formula; space group; case; theory; theoretical band gap [eV]; experimental value
InGaSTe; R3m, rhombohedral; -; rVV10; 0.30; -
Sc6P2As3Sb; C2/m; -; DFT-r2SCAN; 0.00; -
K₂NaScF₆; I4/m, tetragonal; -; HSE12s; 9.69; -
Rh2In2Sn; -; (10-10) film, about 8 Å thick (on the ordered crystal's own axes); HSEsol+SOC; 0.00; -
Sr2SnO4; Cmce; (110) surface, 5.2 Å film; HISS; 4.32; bulk Sr2SnO4 (Cmce): optical gap 4.6 eV (roughly, at an unstated temperature, by optical absorption)
L12 VPd₃; -; (111) surface plane, 4.4 Å film; DFT-HSE06; 0.00; -
MnAlB; C2/m; (010) surface, 5.8 Å film; DFT-r2SCAN; 0.00; -
HfTi₃Cu₂; P4mm, tetragonal; -; HISS; 0.00; -